DFT results

Tl₂FeGeTe₄ in #121, (100) surface plane, 4.1 Å film by PBEsol => magnetization M 0.50 μB/atom
ZrSSe in #12, nanosheet, 1 layer by PET-OMAD-S+D3(BJ) (machine-learned potential) => cleavage energy Ecl 0.71 J/m^2
ordered Hf₀.₂₅Zr₀.₅Ti₀.₂₅N in #25, neutral V_{Zr} (site 1 of 2), 32-atom cell by r2SCAN => average displacement of first-nearest-neighbor atoms away from the defect site 0.082 Å, largest displacement magnitude among host-lattice atoms 0.112 Å
BaSrTiO₄ in #107, (100) surface plane, 9.8 Å film by PBEsol => E_vac − E_CBM 2.10 eV
HfTaMoSi6 in P2, W substituting for Ta, 1 in 4 by PBEsol => cell length a 4.735 Å, lattice parameter b 6.560 Å, c 4.759 Å, mean dopant–neighbour distance over the 10 closest atoms 2.676 Å, volumetric strain based on volume per atom -0.600 %
ordered W₀.₇₅Mo₀.₂₅Se₁.₅Te₀.₅ in #156, neutral Se_{Te} (site 1 of 2), 36-atom cell by r²SCAN+rVV10 => calculated largest gap near EF 0.381 eV, calculated energy gap between occupied and unoccupied states 0.381 eV
Fe₃Co₂Ni in #164 by PBE => D(E) averaged from about 0.4 eV below to about 0.4 eV above EF 1.022 states/eV per atom, spin polarization near the Fermi level -70.60 %, largest atomic spin magnetic moment 2.768 μB
TaNbN in P3m1, (11-20) surface, 4.6 Å film by PBEsol => work function Φ 3.58 eV
B3 BeTe, (110) surface plane, 9.9 Å film by PBEsol => calculated minimum direct band gap 2.128 eV; vs experimental value: bulk BeTe (zinc blende, F-43m): smallest direct gap = 4.1 eV (300 K, optical reflection)
CuPt-ordered GaInAs2 in R3m, (11-20) surface, 4.2 Å film by LDA => ionization potential 5.40 eV
BeZnSe₂ in #156, (112̄0) surface plane, 7.7 Å film by HSE06@PBE => calculated band gap Eg 3.61 eV
NbBiCl in #156, nanosheet, 3 layers by PBE (remark: doubtful) => work function Φ 3.75 eV
Ni2SSe in P4mm, sheet, 1 layer by rev-vdW-DF2 (remark: doubtful) => work function Φ 4.69 eV
SbVC₂ in #160 by PBE+D3(BJ) => E_f 0.78 eV per atom
TiSiO₄ in #65, neutral V_{Ti}, 24-atom cell by HSE03 => calculated largest gap near EF 1.903 eV, calculated energy gap between occupied and unoccupied states 0.000 eV, largest atomic spin magnetic moment 0.646 μB
IrSn₂ in #225, (111) surface plane, 11.0 Å film by PBEsol => D(E) averaged from about 0.2 eV below to about 0.2 eV above EF 0.645 states/eV per atom
TiSe in #62, (010) surface plane, 6.8 Å film by PBE (remark: doubtful: it includes the strain energy of another functional's geometry) => surface energy 0.95 J/m^2
NaLi2Sc3N3Cl3 in Cm by PBEsol => one-third of the trace of the high-frequency dielectric tensor 5.053, static refractive index n(0) averaged over directions 2.248
Se in #152 by PBE+D3(BJ) => cell length a 4.045 Å, c 5.135 Å; vs experimental value: a = 4.364, c = 4.959 Å (metallic, hexagonal A8, 298 K)
α-CuInSe₂, (110) surface plane, 6.1 Å film by HSE06 => ionization potential 5.83 eV; vs experimental value: CuInSe2 (I-42d): ionisation energy = 5.65 eV (single crystal, (011) face, photoelectron spectroscopy)
NbWS₄ in #51 by SevenNet-0 (machine-learned potential) (remark: doubtful: it includes the strain energy of another functional's geometry) => E_f -0.91 eV per atom
ordered In₀.₂₅Ga₀.₇₅N in #156 by PBE => calculated largest gap near EF 0.750 eV, calculated energy gap between occupied and unoccupied states 0.750 eV; vs experimental value: In0.25Ga0.75N (alloy, wurtzite, P63mc): band gap = 2.71 eV (film, spectroscopic ellipsometry)
Sb₂SSeTe in #2, Br_{S}, 1 in 6 by PBEsol => cell length a 4.095 Å, lattice parameter b 7.032 Å, c 10.16 Å, mean dopant–neighbour distance over the 3 closest atoms 3.013 Å, volumetric strain based on volume per atom 1.054 %
ilmenite CdTiO3 in R-3, N substituting for O, 16.7% N by PBE => net spin magnetisation per cell 1 μB, largest atomic spin magnetic moment 0.251 μB